DFT results

[HSE03] MnP-type palladium monosilicide in #62: computed band-gap energy = 0.00 eV [experiment: band gap 0 eV (B31, a metal, no gap)]
[hybrid DFT (HSE06)] Cd₈S₆SeTe in #160, -2% [0001] uniaxial strain: computed band-gap energy = 0.65 eV
[r2SCAN+SOC] MnGa₄ intermetallic in #229, biaxially strained by +2% in the (001) plane: computed band-gap energy = 0.00 eV [experiment: unstrained MnGa4 (Im-3m): band gap 0 eV (a metal, no gap)]
[optB88-vdW] Ga₂S₂Se in #109: computed band-gap energy = 2.48 eV
[hybrid DFT (HSE06)] GaO in Immm: computed band-gap energy = 3.12 eV
[vdW-DF-C09] CaAu₂Se₂ (calcium gold selenide) in #164, in the CaAg₂Se₂ lattice: computed band-gap energy = 0.00 eV
[hybrid DFT (HSE06)] ordered Sn₀.₄Si₀.₂Ge₀.₄ in #44: computed band-gap energy = 0.00 eV
[GW (G0W0@HSE06)] Bi3SbSeTe5 in Cm: computed band-gap energy = 0.58 eV
[rVV10] Ni₃Se₄O₂ in #146: computed band-gap energy = 0.00 eV
[DFT-LDA] Ba₂GeTe₄ in #11: computed band-gap energy = 0.45 eV
[rVV10] copper(I) dicyanamide in #63: computed band-gap energy = 2.05 eV
[HISS] Ni₃In₂Au intermetallic in #191: computed band-gap energy = 0.00 eV
[hybrid DFT (HSE06)] ordered HfIn₀.₅Al₀.₅ in #119: computed band-gap energy = 0.00 eV
[hybrid DFT (HSE06)] cobalt monoboride in #63: computed band-gap energy = 0.00 eV [experiment: CoB (Pnma): band gap 0 eV (a metal, no gap)]
[hybrid DFT (HSE06)] La2InN in P63/mmc: computed band-gap energy = 0.00 eV
[OFR2] MgPt₂ intermetallic in #189: computed band-gap energy = 0.00 eV
[hybrid DFT (HSE06)] SnBe₂GeP₄ in #82: computed band-gap energy = 1.65 eV
[rSCAN] KVCl₆ (potassium vanadium chloride) in #148, in the RbVCl₆ lattice: computed band-gap energy = 1.11 eV
[hybrid DFT (HSE06)] PtCoO₂ (platinum cobalt oxide) in #166, biaxially strained by +2.4% in the (0001) plane: computed band-gap energy = 0.00 eV [experiment: unstrained PtCoO2 (delafossite 3R, R-3m): band gap 0 eV (metallic, no gap)]
[HISS] Al₅P₃BiSb in #160: computed band-gap energy = 0.43 eV
[rVV10] RuAlCl₆ (ruthenium aluminum chloride) in #166 (remark: not the ground state; doubtful: the run may have ended in a false, metastable or unconverged electronic or spin state): computed band-gap energy = 0.00 eV
[hybrid DFT (HSE06)] Mo4Ru in I4/m: computed band-gap energy = 0.00 eV
[r2SCAN+D3(BJ)] SnWMoS₆ (tin tungsten molybdenum sulfide) in #8: computed band-gap energy = 0.53 eV
[DD-RSH-CAM] K₃Rb₃OS₂ in #42: computed band-gap energy = 3.55 eV